Computed values

[DFT (r2SCAN)] rubidium sodium silicide RbNa2Si17 in Fd-3m: atomic volume = 20.0 Å3/atom [observed: volume 20.02 Å³/atom (diffraction)]
[DFT (r2SCAN)] Ag3Al4 intermetallic in C2/m: formation energy from the elements = -0.01 eV/atom
[DFT (r2SCAN)] ScHfPd4Ga2 intermetallic in P-6m2: mean interband ε″ (800–2500 nm) = 25
[DFT (r2SCAN)] niobium iridium phosphide NbIrP in P-62m (remark: metallic, and in good metals electrons carry most of the heat): Wiedemann–Franz electronic thermal conductivity at 300 K = 3.6 W/m-K, B/G ratio = 2.47, longitudinal speed of sound = 5.69 km/s, transverse speed of sound = 2.92 km/s, mean sound speed = 3.27 km/s, θD = 399 K, κL,min = 1.1 W/m-K
[DFT (r2SCAN)] MgRhGa4 intermetallic in Pmma: unscreened Drude ħω_p = 4.41 eV, minimum unscreened plasma energy over polarizations = 3.74 eV, lowest volume plasmon energy Ep = 14.84 eV, solar absorptivity of the opaque material = 39 %, T_vis of a 10 nm film = 12 %, spectral width of the hyperbolic regime = 0.00 eV
[r2SCAN+rVV10] C3H5N5O6 in P-1: average QTAIM atomic volume of C = 6.8 Å^3, average QTAIM atomic volume of H = 2.7 Å^3, average QTAIM atomic volume of O = 15.0 Å^3, average QTAIM atomic volume of N = 10.9 Å^3
[DFT (r2SCAN)] sodium magnesium ruthenium hydride Na2Mg2RuH8 in Pbam: compression modulus = 44 GPa
[DFT (r2SCAN)] SrLa4Ag5 intermetallic in P4/mmm: atomic volume = 28.2 Å3/atom
[DFT (r2SCAN)] Ac2BrF5 in Immm: Ac 6d orbital occupancy per atom = 0.9, occupied Ac 6d band centre relative to the VBM = -3.15 eV, Ac 5f orbital occupancy per atom = 0.4, occupied Ac 5f band centre relative to the VBM = -2.66 eV, Br 4p orbital occupancy per atom = 5.4, occupied Br 4p band centre relative to the VBM = -0.48 eV
[DFT (r2SCAN)] β-calcium metaphosphate: formation energy from the elements = -2.72 eV/atom [observed: CaP2O6 (amorphous): formation enthalpy -587 kcal/mol (298 K)]
[DFT (r2SCAN)] CrMnPd4Ga2 intermetallic in P4/mmm: real permittivity ε′ at 633 nm = -0.27, imaginary relative permittivity (2nk) at 633 nm = 23
[DFT (r2SCAN)] FeNiCu intermetallic in Imm2: formation energy from the elements = 0.00 eV/atom
[DFT (r2SCAN)] FrGeF5 in Imma: atomic volume = 19.1 Å3/atom
[r2SCAN+U] MgMnP4O12 in C2/c: compression modulus = 65 GPa
[hybrid DFT (HSE06)] La6GeSe5 in C2/m: calculated E_gap = 0.00 eV
[DFT (r2SCAN)] V2MnCoIr2Ga2 in P-4m2: atomic volume = 13.3 Å3/atom